According to LDA, cubic Sc3InO in Pm-3m has a near-Fermi-level density of states (DOS, window half-width ≈ 0.2 eV) of 0.587 states/eV per atom. According to PBEsol, tetragonal BaNiPF in P4/nmm (+0.8% biaxial strain in the (001) plane) has a near-Fermi-level density of states (DOS, window half-width ≈ 0.2 eV) of 0.410 states/eV per atom, an energy relative to the unstrained structure of 0.984 meV per atom and a mean in-plane normal stress in the tension-positive convention of 0.873 GPa. According to vdW-DF2, hexagonal SrZn5 in P6/mmm (remark: doubtful) has a near-Fermi-level density of states (DOS, window half-width ≈ 0.2 eV) of 0.451 states/eV per atom. According to LDA, B2 VRu has a near-Fermi-level density of states (DOS, window half-width ≈ 0.2 eV) of 1.555 states/eV per atom and an avg. Fermi velocity vF of 3.135 10⁵ m/s. According to MS2, trigonal RbLiCdF6 in P312 has a near-Fermi-level density of states (DOS, window half-width ≈ 0.2 eV) of 1.070 states/eV per atom. At the PBEsol level, tetragonal ZrNbSe4 in I-4m2 shows a near-Fermi-level density of states (DOS, window half-width ≈ 0.2 eV) of 0.392 states/eV per atom, a Hill-averaged shear modulus GH of 45.18 GPa, an E_Hill of 109.2 GPa, an elastic stiffness constant C11 of 234.9 GPa, an elastic stiffness constant C12 of 24.43 GPa and an elastic stiffness constant C13 of 13.26 GPa. At the LDA level, rhombohedral Y2NO in R-3m (on the lattice of Sc2NO) shows a near-Fermi-level density of states (DOS, window half-width ≈ 0.2 eV) of 0.180 states/eV per atom and an avg. Fermi velocity vF of 10.19 10⁵ m/s. According to r²SCAN, CaAu2AlS4 in I-42m has a near-Fermi-level density of states (DOS, window half-width ≈ 0.2 eV) of 0.264 states/eV per atom. At the r²SCAN level, tetragonal TiCoPtGa in I-4m2 (at 2 GPa) shows a near-Fermi-level density of states (DOS, window half-width ≈ 0.2 eV) of 0.281 states/eV per atom and an avg. Fermi velocity vF of 2.643 10⁵ m/s. At the r²SCAN+rVV10 level, trigonal Cu2Ga2Sn in P-3m1 shows a near-Fermi-level density of states (DOS, window half-width ≈ 0.2 eV) of 0.326 states/eV per atom. According to optPBE-vdW, hexagonal PtZn3 in P-6m2 has a near-Fermi-level density of states (DOS, window half-width ≈ 0.2 eV) of 0.379 states/eV per atom, an avg. Fermi velocity vF of 7.643 10⁵ m/s, a free-carrier plasma energy averaged over all directions of 6.881 eV, a ħω_p,ab of 6.303 eV, a c-axis Drude plasma frequency of 7.912 eV and a ρ0λ averaged over transport directions of 9.964 10⁻¹⁶ Ω m². At the N12-SX level, hexagonal NbS in P-6m2 shows a near-Fermi-level density of states (DOS, window half-width ≈ 0.2 eV) of 0.491 states/eV per atom and an avg. Fermi velocity vF of 7.695 10⁵ m/s. According to r²SCAN, hexagonal Mn3Si in P63/mmc (remark: not the ground state) has a near-Fermi-level density of states (DOS, window half-width ≈ 0.2 eV) of 0.429 states/eV per atom, a spin polarization near the Fermi level of -2.97 % and a largest single-site spin moment (m_max) of 3.300 μ_B. In the lab, Mn3Si (DO3, Fm-3m) shows an ordered moment of 1.72 μB (for Mn, B site). At the PBEsol level, orthorhombic Mn2STe in Pmn21 (at 1.5 GPa) shows a near-Fermi-level density of states (DOS, window half-width ≈ 0.2 eV) of 0.755 states/eV per atom, a spin polarization near the Fermi level of -25.64 % and a largest single-site spin moment (m_max) of 4.001 μ_B. At the LDA level, trigonal Ti3VAl2N2 in P3m1 shows a near-Fermi-level density of states (DOS, window half-width ≈ 0.2 eV) of 0.546 states/eV per atom. According to r²SCAN, CoPd3 in I4/mmm has a near-Fermi-level density of states (DOS, window half-width ≈ 0.2 eV) of 0.855 states/eV per atom, an avg. Fermi velocity vF of 3.399 10⁵ m/s, a spin polarization near the Fermi level of -55.32 % and a largest single-site spin moment (m_max) of 2.343 μ_B. In experiments on CoPd3 (alloy, Fm-3m), the ordered moment is 2 μB (for Co, neutron diffuse scattering).